formula & symmetry & functional & volume [Å³/atom] & expt. \\
\hline
CdGeO3 & C2/c & HSE & 13.2 & volume = 12.98 Å³/atom (diffraction) \\
LaYTeO$_{6}$ & P2$_{1}$2$_{1}$2$_{1}$ & r²SCAN & 14.3 & - \\